Relaxed structures from a DFT study of interstitial Mo in BaTiO3 (R3m)

They can include metastable forms and reference structures, such as a clean host or a free molecule. Learned potentials proposed many of the starting structures, and made any amorphous part.

A periodic cell (Ba12MoO36Ti12, charge +4, atomic moments summing to 1.9 μB), relaxed in r2SCAN with forces of up to 0.16 eV/Å left:
61
Lattice="-5.6797 6.5584 -4.6628 2.8399 8.198 4.6628 5.6797 6.5584 -4.6628" pbc="T T T"
O -1.436 12.259 -6.941
O 0.114 14.59 -6.926
O 1.317 11.883 -6.772
O 2.927 9.977 -6.721
Ti -0.075 13.067 -5.859
Ti 3.08 8.136 -5.695
Mo 1.096 10.047 -5.745
O -0.71 9.25 -4.839
Ba -0.063 6.651 -4.666
Ba -2.759 11.431 -4.694
O 2.838 16.289 -4.685
O 2.829 6.579 -4.6
O -4.136 9.004 -4.598
O 4.46 8.962 -4.579
O -1.361 13.887 -4.611
O 1.503 13.918 -4.634
Ba 2.864 21.24 -4.611
O -2.859 6.563 -4.54
O 0.28 11.505 -4.522
O 4.344 14.02 -4.535
Ba 3.136 11.65 -4.446
O 1.86 9.232 -4.241
Ti 5.837 9.84 -3.601
Ti 2.688 14.75 -3.601
Ti 2.603 5.046 -3.483
Ti 0.055 9.89 -3.187
Ba 2.232 17.958 -2.946
O -2.789 13.067 -2.359
Ba -0.042 3.323 -2.326
O 1.42 5.792 -2.307
Ba -2.829 8.174 -2.306
O -4.213 10.599 -2.347
O -1.41 10.615 -2.34
Ba 0.013 13.111 -2.304
Ba 5.675 13.136 -2.328
O 1.326 15.558 -2.346
O -1.35 5.866 -2.181
O 0.058 8.243 -2.227
Ba 2.94 8.216 -2.212
O 4.234 10.704 -2.207
O 2.88 13.187 -2.207
O -1.465 15.527 -2.241
O 1.419 10.749 -2.089
O 4.196 16.245 -1.893
Ti -2.919 11.546 -1.345
Ti -0.167 16.314 -1.311
Ti -0.044 6.638 -1.155
Ti 2.879 11.537 -1.174
O 7.038 12.316 -0.271
Ba 5.586 9.79 -0.121
O -1.391 12.282 0.038
O 0.119 4.874 0.068
O 1.485 7.382 0.063
O 2.869 9.802 0.127
O 4.23 12.365 0.088
Ba -0.033 9.879 0.159
O 1.393 12.341 0.164
Ti 2.809 8.182 1.07
Ti -0.023 13.077 1.087
O 1.391 8.991 2.41
O 5.514 11.419 2.364

A periodic cell (Ba12MoO36Ti12, charge +3, atomic moments summing to 2.8 μB), relaxed in r2SCAN with forces of up to 0.28 eV/Å left:
61
Lattice="-5.6797 6.5584 -4.6628 2.8399 8.198 4.6628 5.6797 6.5584 -4.6628" pbc="T T T"
O -2.777 9.808 -6.896
Ba 0.02 9.755 -6.914
O 2.903 9.847 -6.904
O -1.334 12.265 -6.911
O 1.46 12.27 -6.918
O 0.047 14.695 -6.914
O 1.436 17.18 -6.864
Ti -0.036 13.121 -5.911
Ti -2.966 8.29 -5.821
O -2.777 6.538 -4.57
O 3.022 6.545 -4.565
O -4.212 9.011 -4.593
O -1.325 8.972 -4.55
O 4.353 9.04 -4.559
O 0.013 11.385 -4.625
Ba 2.837 11.463 -4.587
O 1.472 13.918 -4.562
Ba 0.008 16.328 -4.599
O 2.853 16.364 -4.564
O 1.502 9.076 -4.526
O 4.272 13.939 -4.531
O 1.467 18.808 -4.55
Ba 0.521 6.752 -4.236
Ti 0.007 9.795 -3.554
Ti 2.864 14.729 -3.628
Ti 5.647 9.846 -3.52
Ti -2.969 4.81 -3.341
Ba -0.418 12.866 -2.647
Ba 0.02 3.322 -2.305
Ba -2.796 8.158 -2.322
Ba 2.905 8.178 -2.259
Ba 5.668 13.099 -2.261
O -1.336 5.761 -2.183
O 0.056 8.205 -2.156
O -1.488 10.606 -2.232
O 4.278 10.635 -2.227
O 1.475 10.697 -2.201
O 2.865 13.134 -2.19
O 1.456 15.537 -2.224
O -1.353 15.584 -2.23
O 4.377 15.608 -2.174
O 1.472 5.749 -2.111
Ti -2.908 11.377 -1.191
Ti 5.76 16.338 -1.191
Ti 0 6.532 -1.139
Ti 2.87 11.293 -1.15
Mo 1.441 13.941 -1.063
Ba 2.815 4.891 0.017
O 4.212 7.391 0.005
Ba -0.002 9.844 0.018
Ba -2.791 14.718 0.014
O 2.86 9.856 0.086
O -1.341 12.298 0.123
O 1.489 12.338 0.094
O 4.379 12.325 0.142
O 0.034 4.892 0.156
O 1.437 7.423 0.15
Ti 5.797 13.021 1.131
Ti 2.753 8.161 1.168
O 2.762 6.539 2.408
O 1.477 9.063 2.404

A periodic cell (Ba12MoO36Ti12, charge +2, atomic moments summing to 3.7 μB), relaxed in r2SCAN with forces of up to 0.37 eV/Å left:
61
Lattice="-5.6797 6.5584 -4.6628 2.8399 8.198 4.6628 5.6797 6.5584 -4.6628" pbc="T T T"
O -2.868 9.813 -6.928
Ba -0.054 9.85 -6.937
O -1.336 12.23 -6.909
O 0.093 14.74 -6.92
O 2.801 9.835 -6.822
O 1.435 12.324 -6.846
Ti 0.092 13.054 -5.836
Ba -2.814 11.489 -4.658
Ba 0.007 6.57 -4.612
O -1.409 9.041 -4.577
O 4.351 9.039 -4.623
O -4.256 9.065 -4.582
Ba 2.859 11.434 -4.61
O -0.002 11.464 -4.561
Ba -0.024 16.349 -4.648
O 2.676 16.417 -4.578
O -2.846 6.591 -4.54
O 1.398 9.029 -4.506
O 1.38 13.912 -4.536
O 4.163 13.996 -4.523
Ti 0.004 9.826 -3.575
Ti 5.765 9.804 -3.56
Ti -2.825 4.986 -3.534
Ti 2.769 14.658 -3.496
Ba 3.268 7.926 -2.643
Ba -0.033 3.255 -2.311
O 1.39 5.756 -2.251
Ba -2.808 8.207 -2.273
O 7.062 10.701 -2.284
Ba -0.017 13.073 -2.254
Ba 5.655 13.149 -2.329
O -1.41 5.761 -2.221
O -0.024 8.221 -2.207
O -1.517 10.705 -2.194
O 1.376 10.697 -2.23
O 4.192 10.682 -2.234
O 2.801 13.134 -2.227
O -1.436 15.555 -2.223
O 1.347 15.584 -2.212
O 4.208 15.603 -2.162
Ti 0.014 6.418 -1.186
Ti -2.941 11.436 -1.224
Ti 2.924 11.509 -1.168
Ti 0.023 16.388 -1.199
Ti 5.681 16.372 -1.217
Mo 1.465 9.028 -1.041
Ba -2.804 14.725 0.009
O 5.686 14.669 0.029
O -0.004 4.926 0.063
O 1.388 7.343 0.101
O 4.197 7.402 0.096
O 2.877 9.892 0.14
O 1.344 12.331 0.128
O 4.244 12.306 0.068
O 7.029 12.292 0.063
O -1.464 12.43 0.148
Ba -0.522 10.11 0.365
Ti 5.683 13.022 1.097
Ti 2.931 8.126 1.257
O 2.799 6.576 2.417
O 1.347 9.047 2.39

A periodic cell (Ba12MoO36Ti12, charge +1, atomic moments summing to 2.8 μB), relaxed in r2SCAN with forces of up to 0.32 eV/Å left:
61
Lattice="-5.6797 6.5584 -4.6628 2.8399 8.198 4.6628 5.6797 6.5584 -4.6628" pbc="T T T"
O -1.337 12.307 -6.953
O 1.482 12.272 -6.991
O -2.698 9.791 -6.915
O 2.863 9.833 -6.936
O 0.033 14.736 -6.921
O 1.421 17.232 -6.914
Ti -0.088 13.15 -5.837
Ba 2.843 11.462 -4.675
O 4.244 13.853 -4.658
O -2.788 6.509 -4.613
Ba -5.656 6.582 -4.636
O 2.87 6.555 -4.582
O -4.123 8.971 -4.582
O -1.33 8.968 -4.636
O 1.446 9.005 -4.61
O 4.354 9.043 -4.595
O 0.036 11.415 -4.635
Ba -2.791 11.497 -4.631
O -1.369 13.883 -4.642
O 1.43 13.884 -4.598
O 2.74 16.328 -4.602
Ba -0.009 16.404 -4.614
O 1.452 18.886 -4.636
Ti -0.018 9.817 -3.64
Ti 2.697 14.703 -3.506
Ti 5.584 9.857 -3.429
Ba -2.897 8.161 -2.351
O -1.484 10.661 -2.386
Ba 2.846 18.012 -2.354
O -1.327 5.68 -2.273
O 0.002 8.112 -2.331
Ba 2.814 8.182 -2.318
O 1.446 10.645 -2.267
O 4.292 10.646 -2.306
O -2.828 13.088 -2.283
Ba -0.032 13.081 -2.314
O 2.861 13.079 -2.292
Ba 5.632 13.123 -2.342
O 1.463 15.498 -2.286
O -1.354 15.597 -2.259
O 4.329 15.583 -2.279
O 1.509 5.797 -2.243
Ba 0.463 3.513 -1.954
Ti -0.058 6.553 -1.215
Ti -2.945 11.524 -1.247
Ti 2.771 11.45 -1.232
Ti 0.006 16.35 -1.158
Ti 5.623 16.336 -1.174
Ba -0.467 9.629 -0.351
O 2.954 9.812 -0.031
O -1.373 12.273 0.045
O 1.456 12.275 0.022
Ba 2.853 14.703 0.026
O 0.069 4.919 0.138
O 1.448 7.442 0.077
O 4.342 12.318 0.113
Ti -0.101 13.134 1.15
Ti 5.711 13.141 1.094
Ti 2.786 8.177 1.153
Mo 1.474 10.559 1.206
O 1.451 8.923 2.475

A periodic cell (Ba12MoO36Ti12), relaxed in r2SCAN with forces of up to 0.16 eV/Å left:
61
Lattice="-5.6797 6.5584 -4.6628 2.8399 8.198 4.6628 5.6797 6.5584 -4.6628" pbc="T T T"
Ba 0.001 13.105 -9.27
O 2.849 9.818 -6.877
O -1.347 12.26 -6.946
O 1.434 12.312 -6.898
O 0.004 14.705 -6.918
O 1.416 17.062 -6.836
Ti 0.079 13.115 -5.857
Ti 2.908 8.257 -5.789
Ba -2.488 11.257 -4.882
O -2.84 6.526 -4.585
Ba -0.024 6.55 -4.592
O -4.24 9.016 -4.586
O -1.329 8.963 -4.583
O 4.258 8.983 -4.59
O 0.079 11.424 -4.575
Ba 2.863 11.479 -4.607
O -1.444 13.908 -4.581
O 1.415 13.938 -4.595
Ba -0.025 16.378 -4.616
O 2.831 16.368 -4.56
O 2.824 6.536 -4.512
O 1.449 9.016 -4.533
O 4.219 13.945 -4.526
Ti 0.064 9.76 -3.481
Ti 5.762 9.818 -3.482
Ti 2.814 14.77 -3.524
Ba 0.02 3.254 -2.289
O -1.393 5.743 -2.254
Ba -2.781 8.168 -2.297
O 0.016 8.169 -2.253
Ba 2.879 8.154 -2.271
O -1.429 10.646 -2.253
Ba 0.022 13.062 -2.305
O 1.377 15.547 -2.258
O 0.042 17.961 -2.279
Ba 2.896 17.994 -2.31
O 1.438 5.716 -2.198
O 1.434 10.626 -2.218
O 4.237 10.684 -2.222
O 2.761 13.093 -2.207
O -2.736 13.172 -2.167
O -1.401 15.575 -2.249
O 4.204 15.614 -2.206
Ba 5.309 13.33 -2.041
Ti 0.038 6.507 -1.172
Ti 2.824 11.376 -1.156
Ti -2.822 11.451 -1.173
Ti -0.012 16.303 -1.212
O -0.072 4.867 0.028
O 1.397 7.44 0.039
Ba -0.012 9.812 0.06
O 2.834 9.839 0.085
O -1.399 12.282 0.121
O 1.38 12.283 0.122
O 4.251 12.298 0.145
O 7.06 12.3 0.052
Ti 0.016 13.089 1.134
Ti 2.857 8.123 1.184
Ti 5.703 13.084 1.152
Mo 1.448 5.699 1.287
O 1.37 9.002 2.437

A periodic cell (Ba12MoO36Ti12, atomic moments summing to 2 μB), relaxed in r2SCAN with forces of up to 0.39 eV/Å left:
61
Lattice="-5.6797 6.5584 -4.6628 2.8399 8.198 4.6628 5.6797 6.5584 -4.6628" pbc="T T T"
Ba -0.001 13.1 -9.281
O -1.326 12.272 -6.978
O 2.848 9.833 -6.871
O 1.449 12.314 -6.906
O 0.006 14.706 -6.929
O 1.396 17.068 -6.881
Ti 0.096 13.121 -5.861
Ti 2.905 8.27 -5.798
Ba -2.38 11.203 -4.962
O -2.837 6.523 -4.59
Ba -0.039 6.546 -4.584
O -1.305 8.937 -4.573
O -4.243 9.014 -4.596
O 4.256 8.987 -4.586
O 0.121 11.421 -4.575
Ba 2.874 11.486 -4.601
O -1.445 13.905 -4.586
O 1.41 13.946 -4.613
O 2.813 16.367 -4.579
O 2.821 6.544 -4.492
O 1.461 9.01 -4.517
O 4.211 13.952 -4.516
Ti 0.09 9.751 -3.479
Ti 5.735 9.768 -3.482
Ti 2.793 14.79 -3.541
Ba 0.022 3.265 -2.285
Ba 2.886 8.143 -2.264
Ba -2.777 8.165 -2.309
O -1.431 10.644 -2.257
Ba 0.018 13.063 -2.312
O 1.377 15.539 -2.265
O -1.402 15.574 -2.258
O 0.04 17.942 -2.305
Ba 2.899 17.998 -2.332
O -1.379 5.742 -2.234
O 1.434 5.721 -2.172
O 0.03 8.164 -2.228
O 1.42 10.608 -2.205
O 4.219 10.679 -2.209
O 2.716 13.073 -2.212
O -2.748 13.19 -2.201
O 4.19 15.658 -2.217
Ba 5.209 13.376 -1.966
Ti 0.038 6.51 -1.186
Ti -2.82 11.449 -1.187
Ti 2.799 11.377 -1.153
Ti -0.015 16.292 -1.211
Ba 5.653 9.831 0.037
O 7.052 12.303 0.033
O -0.03 4.877 0.088
O 1.404 7.401 0.1
Ba -0.019 9.81 0.067
O 2.825 9.836 0.095
O -1.395 12.291 0.114
O 1.378 12.276 0.131
O 4.234 12.293 0.166
Ti 0.004 13.086 1.129
Ti 2.882 8.173 1.185
Ti 5.712 13.079 1.15
Mo 1.465 5.695 1.319
O 1.365 9.015 2.445

A periodic cell (Ba12MoO36Ti12, charge -1, atomic moments summing to 1.1 μB), relaxed in r2SCAN with forces of up to 0.20 eV/Å left:
61
Lattice="-5.6797 6.5584 -4.6628 2.8399 8.198 4.6628 5.6797 6.5584 -4.6628" pbc="T T T"
O -2.865 9.798 -6.922
Ba -0.057 9.838 -6.936
O 2.789 9.82 -6.905
O 1.438 17.147 -6.904
O 1.423 12.232 -6.848
Ti -2.896 8.172 -5.798
Ti 2.776 8.242 -5.826
Ti 0.007 13.113 -5.758
O -2.826 6.536 -4.601
Ba -0.029 6.544 -4.561
O 2.707 6.493 -4.568
O 1.397 9.047 -4.576
O 4.214 8.978 -4.6
Ba -2.828 11.433 -4.583
O -0.013 11.457 -4.557
Ba 2.851 11.483 -4.584
O -1.461 13.913 -4.563
O 1.423 13.941 -4.573
Ba -0.01 16.387 -4.581
O -1.409 9.022 -4.521
O 4.278 13.937 -4.456
O 2.842 16.424 -4.508
Ti 0.034 9.84 -3.493
Ti 2.796 4.881 -3.414
Mo -4.329 7.39 -3.388
Ti 5.678 9.776 -3.424
Ti 2.798 14.752 -3.357
Ba -0.046 3.239 -2.281
O 4.219 5.703 -2.293
Ba 2.81 8.173 -2.302
Ba -0.02 13.091 -2.26
Ba 5.601 13.071 -2.298
O 1.397 5.684 -2.213
O -1.401 5.772 -2.192
O 0.099 8.198 -2.228
O 5.557 8.236 -2.159
O -1.395 10.713 -2.201
O 1.428 10.676 -2.24
O 4.211 10.682 -2.23
O 2.8 13.114 -2.205
O -1.47 15.539 -2.245
O 1.391 15.56 -2.247
O 4.186 15.598 -2.195
Ba -2.397 8.379 -1.902
Ti 0.047 6.443 -1.09
Ti -2.873 11.441 -1.13
Ti 2.85 11.456 -1.131
Ba 8.068 14.529 -0.298
O 1.398 2.502 0.014
O -0.007 4.914 0.082
O 1.433 7.343 0.074
Ba 0.039 9.843 0.089
O 2.818 9.794 0.076
O 4.188 12.25 0.106
O 7.002 12.227 0.059
O -1.468 12.345 0.098
O 1.364 12.283 0.127
Ti 2.857 8.153 1.11
Ti -0.056 13.078 1.187
O 2.779 6.485 2.349
O 1.275 9.033 2.36

A periodic cell (Ba26MoO78Ti26, charge +4, atomic moments summing to 1.8 μB), relaxed in r2SCAN:
131
Lattice="-2.8399 11.4772 -4.6628 -8.5196 -1.6396 -9.3255 -5.6797 6.5584 9.3255" pbc="T T T"
O -9.944 4.127 -11.54
O -9.959 8.998 -11.538
Ti -11.397 9.814 -10.549
Ba -8.561 8.175 -9.277
O -8.541 3.247 -9.212
O -9.955 5.755 -9.225
O -11.354 8.177 -9.219
O -12.815 10.643 -9.22
O -9.899 10.668 -9.211
O -7.114 10.654 -9.217
O -14.191 13.08 -9.219
Ti -8.571 1.632 -8.228
Ti -11.321 6.572 -8.243
Ti -8.603 11.497 -8.166
Ba -8.535 4.919 -6.988
Ba -11.371 9.803 -6.973
O -8.519 -0.052 -6.886
O -9.925 2.426 -6.892
O -7.054 2.469 -6.883
O -5.682 4.903 -6.908
O -9.912 7.398 -6.887
O -7.13 7.391 -6.879
O -8.524 9.813 -6.885
Ba -5.704 9.833 -6.895
O -12.771 12.254 -6.89
O -9.954 12.261 -6.905
O -11.258 4.879 -6.842
O -12.783 7.487 -6.833
Ti -11.292 3.203 -5.883
Ti -8.518 8.199 -5.904
Ti -11.41 13.019 -5.906
Ti -5.776 3.281 -5.815
Ba -8.533 1.605 -4.642
O -5.684 1.623 -4.561
O -9.905 4.076 -4.559
O -7.103 4.092 -4.595
O -4.251 4.103 -4.559
O -8.528 6.506 -4.564
Ba -11.31 6.608 -4.595
Ba -5.707 6.558 -4.646
Ba -8.538 11.428 -4.635
Ba -14.243 11.474 -4.636
O -11.366 11.459 -4.565
Ba -2.893 11.473 -4.598
O -12.888 13.878 -4.555
O -9.993 9.028 -4.525
O -7.109 9.018 -4.533
O -4.33 9.021 -4.533
O -12.791 9.061 -4.529
O -5.72 11.443 -4.532
O -15.68 13.919 -4.544
O -9.92 13.945 -4.548
Ti -8.563 4.924 -3.597
Ti -2.878 4.917 -3.569
Ti -11.392 9.85 -3.567
Ti -5.714 9.833 -3.557
Ti -14.361 14.679 -3.546
O -8.542 3.149 -2.282
Ba -11.418 3.223 -2.337
Ba -5.718 3.268 -2.293
O -10.049 5.75 -2.297
Ba -14.248 8.24 -2.299
Ba -8.549 8.18 -2.3
Ba -2.896 8.177 -2.295
Ba -11.402 13.093 -2.31
Ba -5.683 13.08 -2.304
O -4.257 0.828 -2.22
O -2.863 3.245 -2.218
O -12.835 5.746 -2.185
O -7.114 5.722 -2.218
O -4.314 5.73 -2.209
O -11.409 8.17 -2.205
O -5.723 8.158 -2.194
O -12.826 10.695 -2.215
O -9.935 10.684 -2.205
O -7.158 10.669 -2.197
O -4.25 10.654 -2.206
O -14.228 13.119 -2.217
O -8.535 13.125 -2.241
O -12.661 15.652 -2.179
Ti -5.7 6.549 -1.279
Ti -2.877 1.636 -1.24
Ti -11.418 6.644 -1.165
Ti -8.545 11.438 -1.205
Ti -14.242 11.473 -1.236
Ba -8.957 4.652 -0.311
Ba -2.878 4.925 0.039
Ba -5.693 9.8 0.049
Ba -11.424 9.862 0.02
Ba -8.5 14.754 0.044
O -4.295 2.481 0.107
O -1.404 2.467 0.112
O -11.458 4.847 0.13
O -12.796 7.378 0.094
O -9.953 7.376 0.092
O -8.54 9.809 0.098
O -12.758 12.334 0.117
O -9.972 12.316 0.112
O -7.095 12.308 0.107
O -11.375 14.76 0.105
O -5.766 4.958 0.184
O -7.125 7.293 0.169
O -4.226 7.397 0.163
Ti -5.696 13.08 1.087
Ti -5.684 3.106 1.158
Ti -8.68 8.309 1.189
Ti -11.375 13.026 1.162
Ti -7.12 5.747 1.259
O -7.073 4.167 2.38
Ba -11.414 6.545 2.362
O -8.472 6.564 2.372
O -9.937 9.005 2.402
Ba -8.546 11.5 2.364
O -5.717 11.486 2.441
O -9.954 13.954 2.436
O -7.166 13.963 2.441
O -4.202 4.131 2.471
O -7.072 9.048 2.453
O -8.582 16.381 2.454
Ba -5.229 6.813 2.763
Ti -8.573 14.735 3.431
Ti -5.72 9.927 3.452
Mo -8.58 4.889 3.678
O -7.189 5.703 4.671
Ba -8.525 8.231 4.709
O -7.143 10.681 4.773
O -8.564 13.085 4.774
O -4.306 5.758 4.886
O -5.707 8.17 4.877
Ti -5.595 6.632 5.977
O -7.158 7.36 7.111

A periodic cell (Ba26MoO78Ti26, charge +2, atomic moments summing to 3.7 μB), relaxed in r2SCAN with forces of up to 0.18 eV/Å left:
131
Lattice="-2.8399 11.4772 -4.6628 -8.5196 -1.6396 -9.3255 -5.6797 6.5584 9.3255" pbc="T T T"
Ba -11.351 9.808 -13.974
O -9.895 4.095 -11.543
O -9.992 9.04 -11.501
Ti -11.413 9.839 -10.574
O -8.519 3.251 -9.244
O -9.994 5.773 -9.182
O -11.477 8.175 -9.191
O -12.822 10.673 -9.229
O -7.167 10.676 -9.188
O -9.97 10.775 -9.182
O -14.208 13.081 -9.229
Ba -8.992 8.46 -8.926
Ti -8.501 1.577 -8.215
Ti -11.415 6.482 -8.184
Ti -8.507 11.554 -8.207
Ba -8.527 4.914 -6.962
Ba -5.693 9.821 -6.961
O -8.533 -0.006 -6.909
O -9.969 2.47 -6.894
O -7.065 2.472 -6.893
O -11.379 4.879 -6.887
O -5.659 4.904 -6.881
O -7.14 7.383 -6.865
Ba -11.415 9.842 -6.924
O -12.754 12.305 -6.907
O -9.945 12.331 -6.902
O -9.947 7.376 -6.795
O -8.543 9.816 -6.791
Ti -11.343 13.114 -5.96
Ti -11.344 3.244 -5.891
Ti -5.67 3.236 -5.886
Ti -8.5 8.159 -5.803
Ba -8.524 1.638 -4.665
Ba -8.447 11.428 -4.673
O -5.663 1.657 -4.563
O -9.918 4.1 -4.558
O -7.117 4.105 -4.557
O -4.214 4.112 -4.558
Ba -11.358 6.507 -4.637
Ba -5.659 6.535 -4.609
O -11.328 11.343 -4.634
O -5.67 11.421 -4.557
Ba -14.168 11.451 -4.625
O -15.582 13.93 -4.556
O -8.502 6.516 -4.527
O -12.746 8.97 -4.541
O -9.942 8.957 -4.506
O -7.063 8.996 -4.526
O -4.261 9.002 -4.547
O -12.773 13.926 -4.545
Ti -8.501 4.89 -3.562
Ti -2.826 4.908 -3.568
Ti -11.34 9.715 -3.563
Ti -5.643 9.807 -3.561
Ti -14.179 14.736 -3.596
Ba -10.911 12.843 -2.678
Ba -11.353 3.26 -2.326
Ba -5.655 3.292 -2.314
Ba -14.19 8.145 -2.316
Ba -8.491 8.153 -2.286
Ba -2.807 8.183 -2.281
Ba -5.667 13.099 -2.324
O -4.238 0.839 -2.227
O -8.524 3.249 -2.241
O -2.816 3.233 -2.226
O -12.755 5.716 -2.216
O -9.961 5.73 -2.206
O -7.06 5.724 -2.207
O -4.258 5.737 -2.217
O -11.362 8.145 -2.216
O -5.651 8.148 -2.21
O -9.832 10.587 -2.212
O -7.065 10.623 -2.201
O -12.78 10.657 -2.221
O -4.244 10.668 -2.24
O -8.417 13.042 -2.227
O -14.189 13.105 -2.201
O -12.781 15.563 -2.201
Ti -2.813 1.63 -1.24
Ti -11.337 6.521 -1.225
Ti -5.654 6.539 -1.235
Ti -14.179 11.325 -1.183
Ti -8.412 11.395 -1.203
Mo -12.717 13.892 -1.011
O -6.984 2.486 0.025
Ba -8.489 4.889 0.033
Ba -2.811 4.899 0.011
Ba -11.322 9.807 0.02
Ba -5.663 9.801 0.041
Ba -8.5 14.716 0.011
O -4.223 2.472 0.098
O -1.374 2.455 0.098
O -11.35 4.874 0.117
O -5.638 4.889 0.115
O -12.798 7.375 0.117
O -9.912 7.368 0.118
O -7.122 7.368 0.123
O -4.255 7.352 0.123
O -8.497 9.799 0.122
O -9.975 12.305 0.127
O -7.075 12.275 0.123
O -12.782 12.231 0.151
O -11.315 14.779 0.157
Ti -5.579 3.291 1.073
Ti -8.507 8.16 1.107
Ti -5.67 13.103 1.096
Ti -11.248 13.036 1.259
O -7.129 4.09 2.442
O -4.234 4.095 2.429
Ba -11.354 6.521 2.372
O -8.519 6.522 2.447
Ba -5.67 6.541 2.36
O -9.962 9.024 2.444
Ba -8.475 11.439 2.373
O -7.118 13.932 2.448
O -8.524 16.335 2.441
O -7.079 9.006 2.455
O -4.302 8.99 2.465
O -5.668 11.432 2.455
O -9.919 13.904 2.453
Ti -5.686 9.805 3.442
Ti -8.408 4.962 3.482
Ti -8.484 14.739 3.451
Ba -8.506 8.198 4.689
O -7.095 5.736 4.751
O -4.297 5.723 4.777
O -5.683 8.134 4.789
O -7.102 10.653 4.781
O -8.493 13.082 4.779
Ti -5.652 6.539 5.783
O -7.116 7.358 7.101

A periodic cell (Ba26MoO78Ti26), relaxed in r2SCAN:
131
Lattice="-2.8399 11.4772 -4.6628 -8.5196 -1.6396 -9.3255 -5.6797 6.5584 9.3255" pbc="T T T"
O -9.901 4.126 -11.573
O -9.95 9.028 -11.544
Ti -11.327 9.835 -10.56
O -8.568 3.254 -9.286
Ba -8.504 8.191 -9.292
O -9.969 5.764 -9.17
O -11.364 8.18 -9.223
O -12.799 10.677 -9.22
O -9.909 10.674 -9.225
O -7.114 10.672 -9.218
O -14.201 13.089 -9.216
Ti -8.452 1.624 -8.175
Ti -11.388 6.586 -8.227
Ti -8.493 11.492 -8.23
Mo -7.044 4.082 -8.027
Ba -11.348 9.845 -6.99
Ba -5.665 9.838 -6.977
O -8.523 -0.044 -6.908
O -9.97 2.511 -6.867
O -12.807 7.401 -6.891
O -7.155 7.383 -6.873
O -8.504 9.829 -6.888
O -12.746 12.312 -6.888
O -9.95 12.312 -6.888
O -7.105 2.331 -6.838
O -11.428 4.904 -6.835
O -5.558 5.003 -6.832
O -9.962 7.448 -6.846
Ba -8.879 5.13 -6.683
Ti -11.4 3.238 -5.854
Ti -5.647 3.273 -5.864
Ti -8.496 8.269 -5.863
Ti -11.338 13.105 -5.887
Ba -8.484 11.496 -4.651
Ba -8.518 1.641 -4.629
O -5.661 1.615 -4.555
O -7.134 4.118 -4.564
Ba -11.393 6.578 -4.59
Ba -5.677 6.563 -4.623
O -12.737 9.035 -4.572
O -7.073 9.031 -4.561
O -4.269 9.02 -4.552
O -9.937 9.053 -4.574
O -5.656 11.437 -4.556
Ba -14.191 11.47 -4.639
O -11.345 11.457 -4.571
O -15.582 13.947 -4.557
O -12.785 13.943 -4.553
O -9.898 13.938 -4.55
Ba -17.02 16.391 -4.644
O -9.937 4.112 -4.492
O -4.214 4.108 -4.549
O -8.538 6.54 -4.491
Ti -2.814 4.92 -3.558
Ti -11.336 9.843 -3.597
Ti -5.64 9.853 -3.556
Ti -8.505 4.901 -3.487
Ti -14.178 14.711 -3.544
Ba -11.356 3.256 -2.3
Ba -5.648 3.273 -2.313
O -11.3 8.119 -2.275
Ba -14.17 8.196 -2.3
Ba -8.458 8.169 -2.33
Ba -2.816 8.183 -2.314
O -9.838 10.665 -2.281
O -14.194 13.1 -2.251
Ba -11.334 13.103 -2.297
Ba -5.64 13.122 -2.329
O -4.211 0.84 -2.224
O -8.495 3.249 -2.212
O -2.811 3.26 -2.225
O -12.732 5.731 -2.22
O -9.934 5.705 -2.192
O -7.061 5.733 -2.207
O -4.262 5.745 -2.216
O -5.666 8.155 -2.22
O -12.753 10.655 -2.228
O -7.069 10.678 -2.234
O -4.221 10.656 -2.231
O -8.481 13.088 -2.227
O -12.746 15.582 -2.225
Ti -2.789 1.663 -1.22
Ti -11.342 6.476 -1.208
Ti -5.651 6.552 -1.218
Ti -14.159 11.458 -1.211
Ti -8.445 11.498 -1.237
Ba -11.018 9.646 -0.253
Ba -8.495 4.9 0.049
Ba -2.813 4.919 0.031
Ba -5.667 9.832 0.011
O -12.779 12.367 0.037
Ba -8.526 14.742 0.031
O -4.262 2.473 0.11
O -1.389 2.454 0.093
O -11.347 4.891 0.107
O -5.653 4.882 0.115
O -9.845 7.346 0.1
O -12.757 7.397 0.086
O -7.071 7.362 0.122
O -4.234 7.392 0.106
O -8.439 9.778 0.091
O -9.944 12.284 0.082
O -7.065 12.305 0.098
O -11.344 14.759 0.089
Ti -5.66 3.275 1.096
Ti -8.455 8.142 1.146
Ti -5.662 13.103 1.107
Ti -11.315 13.071 1.159
Ba -11.313 6.542 2.349
Ba -8.491 11.454 2.342
O -7.106 4.1 2.442
O -8.493 6.531 2.443
Ba -5.67 6.543 2.368
O -9.939 9.026 2.412
O -7.06 9.021 2.444
O -5.672 11.455 2.432
O -7.115 13.942 2.438
O -9.905 13.974 2.417
O -4.241 4.094 2.452
O -8.509 16.372 2.451
Ti -5.667 9.836 3.437
Ti -8.509 14.743 3.436
Ti -8.506 4.857 3.465
Ba -8.504 8.192 4.684
O -4.29 5.727 4.791
O -7.067 5.752 4.779
O -5.662 8.171 4.778
O -7.101 10.67 4.767
O -8.516 13.093 4.757
Ti -5.685 6.541 5.776
O -7.096 7.387 7.099
